First-principles data

the sodium tin phosphide NaSnP in P63mc was studied in HSE06, where its calculated Eg equals 1.12 eV. In experiments on it, the band gap is 0.95 eV (powder, diffuse reflectance).
LaSbTe in Pnma was studied in r2SCAN+rVV10, where its volumetric mass density equals 6.84 g/cm³, its energy above the convex hull of competing phases equals 30 meV/atom and its cohesive energy Ec equals 4.65 eV/atom.
Within the RPA on the volume (on PBEsol's orbitals), the francium lead iodide FrPbI3 in Cmcm is found to have a V0 (RPA) of 45.59 Å³ per atom.
Within PBE, LaAsTe in Pnma is found to have an E_form of -1.30 eV/atom.
Within r2SCAN, TaRh6B3 in P63mc is found to have a volume of 12.0 Å³ per atom.
CsRbF2 in Fd-3m was studied in PET-OMAD, Reuss's bound at 300 K (on a structure that the potential relaxed and DFT didn't), where its MLFF Reuss bound on the bulk modulus at room temperature equals 24 GPa.
Within r2SCAN+U, Co(ClO2)(ClO4)Cl in P-1 is found to have a volume of 16.4 Å³ per atom.
Within HSE06, phenacite-type Ge3N4 is found to have an E_form of -0.09 eV/atom. Experiment gives Ge3N4 (phase not stated) a formation enthalpy of -15.1 kcal/mol, or -0.0935 eV/atom (298 K).